Calculated properties

Within DFT (LDA), ZrGeTe4 (space group Cmc2_1) (shear strain of +0.75% between the [100] and [001] directions) is found to have an energy difference ΔE with respect to the unstrained lattice of 0.104 meV atom⁻¹ and a shear stress component of 0.157 GPa.
Within SCAN, TiTaCSi (space group R3m) (remark: doubtful: it includes the strain energy of another functional's geometry) is found to have a ΔHf of -0.59 eV per atom.
Au2BiInO4 (space group P-3m1) was studied in mBJ (remark: doubtful), where its direction-averaged hole mass mh (harmonic mean) equals 0.812 m0.
Within DFT (LDA), SnSi2Ge3 (space group Imm2) (uniaxially strained by -3% along [010], zero transverse strain) is found to have an energy difference ΔE with respect to the unstrained lattice of 10.34 meV atom⁻¹ and a uniaxial stress (tension positive) of -4.823 GPa.
Within DFT-PBE, ordered Ta0.25Nb0.75O2 (space group Pmmm) ((010) plane strained biaxially by +2%) is found to have a near-Fermi-level density of states (DOS, window half-width ≈ 0.4 eV) of 0.507 states/eV per atom, an energy difference ΔE with respect to the unstrained lattice of 15.11 meV atom⁻¹ and a mean in-plane stress (negative in compression) of 9.681 GPa.
Co3Fe (space group Pm-3m) (at the lattice parameters of Pt3Fe) was studied in SevenNet-l3i5 (machine-learned potential), where its Hill-averaged shear modulus GH equals 28.40 GPa, its E_VRH equals 76.96 GPa, its elastic stiffness c11 equals 112.2 GPa, its elastic stiffness c12 equals 76.39 GPa, its elastic stiffness c44 equals 38.73 GPa and its Poisson's ratio (Hill) equals 0.355.
Nb2TiC3 (space group P-3m1) was studied in DFT-PBE, where its ΔHf equals -0.74 eV per atom.
Within DFT-PBE, ordered Ba2Zr0.5Ti0.5SnO6 (space group I4/mmm) ((100) plane strained biaxially by +2%) is found to have a theoretical direct band gap of 1.852 eV.
Within DFT-PBEsol, Ga2AlN3 (space group P3m1) (P3m1 ordering, 33% unlike pairs) is found to have a theoretical band gap of 2.41 eV. In the lab, Ga2AlN3 (alloy, P63mc) shows a band gap of 4.09 eV (film, photoluminescence peak).
Within DFT-PBE, Ba2MgS3 (space group P-6) is found to have a ΔHf of -1.53 eV per atom.
CoAg (space group P-3m1) was studied in DFT (LDA) (remark: doubtful: it includes the strain energy of another functional's geometry), where its ΔHf equals 0.34 eV per atom.
Within DFT-PBE, CdMg4S4Te (space group R3m) (+2% biaxial strain in the (0001) plane) is found to have an energy difference ΔE with respect to the unstrained lattice of 5.328 meV atom⁻¹ and a mean in-plane stress (negative in compression) of 1.702 GPa.
ordered Ge0.9Sn0.1 (space group R3m) was studied in DFT-PBEsol, where its volumetric mass density equals 5.341 g/cm³, its mean nearest-neighbour distance equals 2.473 Å, its lattice parameter a equals 4.078 Å, its lattice parameter c equals 50.01 Å and its average Sn-site bond length (4 nearest neighbors) equals 2.587 Å.
Within DFT-PBE, TiSiO4 (space group Cmmm) ((001) plane strained biaxially by +1%) (remark: without LO-TO splitting) is found to have a highest-frequency Γ mode without LO–TO splitting of 808 1/cm.
Co2PtNi (space group C2/m) ((001) plane strained biaxially by +2.4%) was studied in DFT-PBEsol, where its theoretical band gap equals 0.00 eV.
CuPt-ordered InAs0.5Sb0.5 (space group R3m) was studied in DFT (LDA) (remark: doubtful), where its near-Fermi-level density of states (DOS, window half-width ≈ 0.2 eV) equals 0.033 states/eV per atom.
HgPbO3 (space group R32) was studied in DFT-PBE, where its cell volume per atom equals 15.3 Å³/atom.
Within DFT-r2SCAN, GaBN2 (space group R3m) (remark: without LO-TO splitting) is found to have a highest-frequency Γ mode without LO–TO splitting of 1072 1/cm.
CdI2-type PtO2 ((0001) plane strained biaxially by +2.4%) was studied in GW (G₀W₀@PBE), where its theoretical band gap equals 2.21 eV. In experiments on PtO2 (P-3m1), the band gap is 1.8 eV (nanostructure, quoted from Jin et al.).
AsAlO3 (space group R3m) (at p = 3 GPa) was studied in PBEsol+D3(BJ), where its cell volume per atom equals 10.6 Å³/atom.
Ga2PAs (space group P3m1) was studied in DFT-PBEsol, where its elastic stiffness c33 equals 171.2 GPa, its elastic stiffness c44 equals 38.19 GPa, its Poisson's ratio (Hill) equals 0.244, its empirical-model Hv equals 7.145 GPa, its vL (polycrystal) equals 5.412 km/s and its shear sound speed (polycrystalline) equals 3.148 km/s.
Within rSCAN, MnFeCo2Ni4 (space group Pmm2) (+1% biaxial strain in the (010) plane) is found to have a net magnetic moment μ of 1.59 μB/atom.
Within HSE06@PBE, ordered Zn0.25Cd0.75S (space group Cm) (uniaxial [001] strain of +2%) is found to have a theoretical band gap of 2.24 eV.
Within PBE+D3(BJ), PdSbI (space group Pca2_1) ((001) plane strained biaxially by -3%) is found to have a cell volume per atom of 24.6 Å³/atom.